{"compound": "Ga2CS", "space_group": "P3m1", "system": "+3.6% biaxial strain in the (10-10) plane", "method": "rSCAN", "V/N [Å³ per atom]": 17.0}
{"compound": "orthorhombic Pb3SSe2SnTe", "space_group": "Pmmm, No. 47", "method": "PET-OMat-S (machine-learned potential)", "V/N [Å³ per atom]": 30.0}
{"compound": "orthorhombic ZnGeN2", "space_group": "Pna21", "method": "PBEsol", "V/N [Å³ per atom]": 11.3, "lab value": "volume = 11.40 Å³/atom (diffraction)"}
{"compound": "tetragonal H2OPb8Sb4", "space_group": "I4/mmm, No. 139", "method": "PBEsol", "V/N [Å³ per atom]": 25.7}
{"compound": "orthorhombic PtRu3", "space_group": "Pmm2, No. 25", "method": "PET-OMat-S (machine-learned potential)", "V/N [Å³ per atom]": 14.2}
{"compound": "cubic P4TlY3Zn", "space_group": "P-43m, No. 215", "method": "BLYP", "V/N [Å³ per atom]": 31.9}
{"compound": "tetragonal CaF2", "space_group": "P42/mnm, No. 136", "method": "PBE+D3(BJ)", "V/N [Å³ per atom]": 15.9, "lab value": "CaF2 (Fm-3m): volume = 13.59 Å³/atom (diffraction)"}
{"compound": "monoclinic Mo3N4Ta", "space_group": "P2/m, No. 10", "method": "r2SCAN", "V/N [Å³ per atom]": 10.2}
{"compound": "rhombohedral CdSSeSn", "space_group": "R3m, No. 160", "method": "LDA", "V/N [Å³ per atom]": 22.6}
{"compound": "SiGe", "space_group": "R-3m", "method": "GFN1-xTB (tight binding)", "V/N [Å³ per atom]": 23.0}
{"compound": "orthorhombic Ge5Mn3Sr2", "space_group": "Ibam, No. 72", "method": "PBE", "V/N [Å³ per atom]": 19.9}
{"compound": "cubic ordered Mg0.75Zn0.25O", "space_group": "Pm-3m, No. 221", "system": "biaxial ε∥ = +1%, (001) plane", "method": "rigid-ion Morse (force field)", "V/N [Å³ per atom]": 9.5}
{"compound": "tetragonal Fe6NiPt", "space_group": "P4/mmm, No. 123", "system": "biaxial ε∥ = -0.75%, (110) plane", "method": "EAM (force field)", "remark": "doubtful: it relaxed to a cell whose proportions differ from the given one's by over 8%", "V/N [Å³ per atom]": 11.5}
{"compound": "triclinic CrMo2O12Sr4", "space_group": "P1, No. 1", "method": "PBE+U", "V/N [Å³ per atom]": 13.7}
{"compound": "Hf2N", "space_group": "P42/mnm", "system": "-1% biaxial strain in the (001) plane", "method": "PBEsol", "V/N [Å³ per atom]": 14.8}
{"compound": "tetragonal ordered InP0.5As0.5", "space_group": "P-4m2, No. 115", "method": "PBEsol", "V/N [Å³ per atom]": 26.8}
{"compound": "fergusonite NbO4Y", "method": "PBEsol", "V/N [Å³ per atom]": 12.1, "lab value": "volume = 12.36 Å³/atom (diffraction)"}
{"compound": "L12 AuPd3", "system": "biaxial ε∥ = +2%, (110) plane", "method": "r2SCAN", "V/N [Å³ per atom]": 15.9}
{"compound": "tetragonal O5Pb2Ru2", "space_group": "P4/mmm, No. 123", "method": "MACE-MPA-0 (machine-learned potential)", "V/N [Å³ per atom]": 13.9}
{"compound": "wurtzite BeSe", "method": "LDA", "V/N [Å³ per atom]": 16.3}
{"compound": "rhombohedral Al2CdO4", "space_group": "R3m, No. 160", "method": "PBEsol", "V/N [Å³ per atom]": 10.9}
{"compound": "tetragonal Se5TaV", "space_group": "I4mm, No. 107", "system": "4 GPa", "method": "rev-vdW-DF2", "V/N [Å³ per atom]": 32.8}
{"compound": "tetragonal Co4Nb3Ti", "space_group": "P4/mmm, No. 123", "system": "biaxial ε∥ = -1%, (001) plane", "method": "MACE-MPA-0 (machine-learned potential)", "remark": "doubtful: it relaxed to a cell whose proportions differ from the given one's by over 8%", "V/N [Å³ per atom]": 14.1}
{"compound": "hexagonal AsK2Na", "space_group": "P63/mmc, No. 194", "method": "PET-MAD-S 1.6 (machine-learned potential)", "V/N [Å³ per atom]": 32.3}
{"compound": "hcp Mg", "space_group": "P63/mmc, No. 194", "method": "LAK", "V/N [Å³ per atom]": 22.3, "lab value": "volume = 23.24 Å³/atom (diffraction)"}
{"compound": "orthorhombic ordered Ge0.5Sn0.5O2", "space_group": "Cmmm, No. 65", "method": "rigid-ion Morse (force field)", "V/N [Å³ per atom]": 10.6}
{"compound": "Ga4P2AsSb", "space_group": "R3m", "method": "GFN1-xTB (tight binding)", "V/N [Å³ per atom]": 24.4}
{"compound": "rhombohedral CdIrO6Sr3", "space_group": "R-3c, No. 167", "system": "biaxial ε∥ = +0.8%, (0001) plane", "method": "LDA", "V/N [Å³ per atom]": 13.6}
{"compound": "trigonal F6Li2Mn", "space_group": "P-31c, No. 163", "system": "ε_[0001] = +1.5%, uniaxial", "method": "MACE-MPA-0 (machine-learned potential)", "V/N [Å³ per atom]": 11.2, "lab value": "unstrained F6Li2Mn (P-3m1): volume = 10.44 Å³/atom (diffraction)"}
{"compound": "rhombohedral AlCo", "space_group": "R-3m, No. 166", "method": "PBEsol", "V/N [Å³ per atom]": 12.0}
{"compound": "tetragonal N4O3Si3Y2", "space_group": "P-421m, No. 113", "method": "PBE", "V/N [Å³ per atom]": 12.0}
{"compound": "trigonal InN3Sc2", "space_group": "P-3m1, No. 164", "system": "4.5 GPa", "method": "PET-OMat-S (machine-learned potential)", "V/N [Å³ per atom]": 11.7}